| compound | symmetry | system | method | remark | calculated band gap [eV] | measured |
|---|---|---|---|---|---|---|
| Ba3SeTe2 | Immm | - | DFT-HSE06 | - | 2.4 | - |
| Al1 Na1 S2 | P$\bar{4}$m2, no. 115 | - | GAM | - | 2.7 | - |
| Cu2 Mg1 Se1 Si1 Te3 | Cm, no. 8 | +0.75% (001) biaxial strain | DFT-PBEsol | - | 0.6 | - |
| KInSe2 | I-4m2 | - | DFT-r2SCAN | - | 1.3 | KInSe2 (C2/c): optical gap 2.71 eV (at an unstated temperature, from a Tauc plot of absorption, on a film) |
| Mo3 Ni2 | C2/m, no. 12 | - | DFT (LDA) | - | 0.0 | - |
| delafossite ScCuO2 | R-3m | - | GW (G₀W₀@HSE06) | - | 3.9 | optical gap 3.88 eV (3-layer polytype, powder, UV-vis absorption spectra) |
| Al1 Ga2 Sb3 | Cm, no. 8 | - | r2SCANh+SOC | - | 0.8 | - |
| Mo2 Se2 Te4 W1 | P$\bar{6}$m2, no. 187 | -4.5% (0001) biaxial strain, out-of-plane dimension fixed | DFT (LDA) | doubtful: the gap is so narrow that the bands may be crossed or inverted | 0.1 | - |